BaMgAl (space group I4/mmm), +2% uniaxial strain along [110], other dimensions held | DFT-PBEsol | wavenumber of the lowest-lying optical phonon at the Brillouin zone centre (negative if imaginary) 66.06 cm-1
barium diazide (BaN₆) (space group Fddd) | DFT (LDA) | mean atomic volume 15.8 Å³ per atom
Al1 Hf1 Li1 Pt1 (space group F4̄3m) | DFT-PBEsol | B_0 149 GPa
Al5 Bi1 P3 Sb1 (space group R3m) | DFT-PBEsol (remark: without LO-TO splitting) | highest Γ-point phonon frequency 433 cm-1
Si2 Ta1 Ti1 (space group P2/m), on the lattice of TiTaAl2 | DFT (LDA) | DOS within ~0.2 eV of E_F 0.796 states/eV per atom | average Fermi velocity 4.156 10⁵ m/s
Ag2 Ir1 Ti1 (space group P4/mmm) | PET-OMat-S (machine-learned potential) | wavenumber of the lowest-lying optical phonon at the Brillouin zone centre (negative if imaginary) 68.64 cm-1
Hf1 Ni1 Zr2 (space group P4/mmm) | DFT-r2SCAN | DOS within ~0.2 eV of E_F 0.925 states/eV per atom | average Fermi velocity 3.036 10⁵ m/s
ordered Nb₀.₅Ta₀.₅ (space group Cmmm), on the lattice of NbMo | AM05 | DOS within ~0.2 eV of E_F 1.320 states/eV per atom | average Fermi velocity 5.652 10⁵ m/s | polarization-averaged intraband plasma energy 9.300 eV | direction-averaged ρλ 3.984 10⁻¹⁶ Ω m²
YTiRuAg (space group P4mm) | DFT-HSE06 | calculated band gap 0.00 eV
Hf2Zr2Se3S2Te3 (space group Pm) | r²SCAN+D3(BJ)-ATM | enthalpy of formation -1.43 eV atom⁻¹
Cd1 Cu2 Ge1 S2 Se2 (space group Fmm2) | DFT (LDA) (remark: doubtful: it includes the strain energy of another functional's geometry) | enthalpy of formation -0.40 eV atom⁻¹
Na2 O2 Zn1 (space group R3̄m) | DFT-r2SCAN (remark: without LO-TO splitting) | highest Γ-point phonon frequency 419 cm-1
As1 P3 Se2 Te4 (space group Cm) | SCAN+rVV10 | hole effective mass (harmonic mean over directions) 0.222 m_e
CsAgC2 (space group P4/mmm) | B3LYP+SOC (remark: without LO-TO splitting) | highest Γ-point phonon frequency 2033 cm-1; vs measured: CsAgC2 (P42/mmc): highest zone-centre phonon 1965 cm⁻¹ (powder, Raman)
ordered In₀.₄Ga₀.₄Al₀.₂As (space group I4̄m2), on the lattice of In2Ga2AlSb5 | DFT-PBEsol (remark: without LO-TO splitting) | highest Γ-point phonon frequency 284 cm-1
Cu2InAlOSe3 (space group P1) | DFT-HSE06 | calculated minimum vertical band gap 0.996 eV